First-principles data

Task: estimate the r²SCAN result for BeCd<sub>2</sub>S<sub>3</sub> (P3m1).
Answer: E<sub>f</sub> -0.8 eV/atom

Q: What does optB88-vdW give for La<sub>5</sub>Ag (P4/mmm)?
A: The cell volume per atom is 35 Å3/atom.

Task: estimate the MACE-MPA-0 (machine-learned potential) result for YAgOS (R-3m) (at the lattice parameters of YAgOSe) (remark: without LO-TO splitting).
Answer: highest Γ-point phonon frequency 454 1/cm

Q: What does rVV10 give for MoF2Cl2 (P2/c) (at 4.5 GPa) (remark: doubtful: two programs disagree under rVV10)?
A: The largest single-site spin moment (m<sub>max</sub>) is 1.175 μ_B.

Task: estimate the rev-vdW-DF2 result for LaZrAs<sub>2</sub> (R-3m).
Answer: E<sub>f</sub> -1.4 eV/atom

Task: estimate the LDA result for Janus SnSSe (uniaxially strained by +2% along [11-20]).
Answer: calculated energy gap 0.4 eV
Experimentally, SnSSe (alloy, P-3m1) has a band gap of 1.59 eV (nanostructure, diffuse reflectance).

Task: estimate the MN15-L result for KLiSnS<sub>2</sub> (C2/m).
Answer: CBM effective mass 0.35 m0

Task: estimate the r2SCAN+D4+SOC result for Ba<sub>2</sub>Ca<sub>2</sub>BiTe<sub>2</sub>Br (I4/mmm).
Answer: hole effective mass (harmonic mean over directions) 0.249 m0

Task: estimate the OFR2 result for Mo<sub>3</sub>Rh<sub>2</sub>Ni (P-6m2).
Answer: cell volume per atom 14 Å3/atom

Q: What does r²SCAN give for Lu<sub>2</sub>Mn<sub>3</sub>NiGe<sub>4</sub> (C222)?
A: The magnetic moment per atom is 1.1 μB/atom.

Q: What does M08-SO give for AlIn3N2PAs (P1) (-3% uniaxial strain along [001])?
A: The calculated energy gap is 2.9 eV.

Task: estimate the HSE12s result for TiTaVC<sub>2</sub> (C2).
Answer: N(E) within ~0.4 eV of E<sub>F</sub> 0.327 states/eV per atom, largest normal-mode wavenumber at the simulation cell's Brillouin-zone center 855.9 1/cm and mixing enthalpy with respect to Immm TiTa<sub>2</sub>C<sub>2</sub> and Immm TiV<sub>2</sub>C<sub>2</sub> 54.70 meV atom⁻¹